scandium(III) fluoride (Pm-3m, cubic)
functional: r2SCAN+D4
atomic volume: 16 Å^3/atom
experiment: volume 16.15 Å³/atom (300 K, diffraction)

half-Heusler ScPtSn
functional: DFT (r2SCAN)
atomic volume: 22 Å^3/atom
experiment: ScPtSn (P-62c): volume 19.13 Å³/atom (diffraction)

KSrCl3 (P3m1, trigonal)
functional: hybrid DFT (HSE06)
atomic volume: 31 Å^3/atom

ZrNbAs (I4/mmm, tetragonal)
functional: r2SCAN+rVV10
atomic volume: 18 Å^3/atom

Mg2Cu3Zn (R-3m, rhombohedral)
functional: DFT (r2SCAN)
atomic volume: 14 Å^3/atom

YAuO3 (Pnma, orthorhombic)
functional: DFT (r2SCAN)
atomic volume: 13 Å^3/atom

Li4P (P-6m2, hexagonal)
functional: DFT (r2SCAN)
atomic volume: 17 Å^3/atom

LuSiB3O8 (Pna21, orthorhombic)
functional: DFT (r2SCAN)
atomic volume: 9 Å^3/atom

HgCd2Br6 (C222, orthorhombic)
functional: r2SCAN+rVV10
atomic volume: 33 Å^3/atom

CaSO4 (I222)
functional: DFT (r2SCAN)
atomic volume: 14 Å^3/atom
experiment: CaSO4 (Cmcm): volume 12.71 Å³/atom (diffraction)

germanium(II) sulfide (Cmcm, orthorhombic)
functional: r2SCAN+rVV10
atomic volume: 24 Å^3/atom
experiment: GeS (Pnma): volume 20.48 Å³/atom (diffraction)

LiInI4 (I-4)
functional: DFT (LDA)
atomic volume: 36 Å^3/atom
experiment: LiInI4 (P21/c): volume 40.04 Å³/atom (diffraction)

lithium aluminum hexafluoride (C2/m, monoclinic)
functional: DFT (r2SCAN)
atomic volume: 10 Å^3/atom

GeBrCl (Pc, monoclinic)
functional: optB86b-vdW
atomic volume: 28 Å^3/atom

MgZr2ON2 (I4/mmm)
functional: DFT (PBE)
atomic volume: 12 Å^3/atom

NaSnI3 (Imm2, orthorhombic)
functional: r2SCAN+rVV10
atomic volume: 38 Å^3/atom

SrBi2Po4 (R-3m)
functional: DFT (r2SCAN)
atomic volume: 39 Å^3/atom

NaCa2AgSb2 (P21/m, monoclinic)
functional: hybrid DFT (HSE06)
atomic volume: 27 Å^3/atom

Ba2Cd3Bi4 (Cmce)
functional: r2SCAN+rVV10
atomic volume: 31 Å^3/atom

La4H11 (I4/mmm)
functional: r2SCAN+rVV10
atomic volume: 12 Å^3/atom

MgGa2Te2S2 (R-3m, rhombohedral)
functional: r2SCAN+rVV10
atomic volume: 26 Å^3/atom

NaPtB (Pbam)
functional: DFT (r2SCAN)
atomic volume: 15 Å^3/atom

ordered AgIn0.5Al0.5Te2 (I-4, tetragonal)
functional: r2SCAN+rVV10
atomic volume: 32 Å^3/atom

orthorhombic TlF (Pbcm)
functional: rev-vdW-DF2
atomic volume: 22 Å^3/atom
experiment: volume 21.68 Å³/atom (diffraction)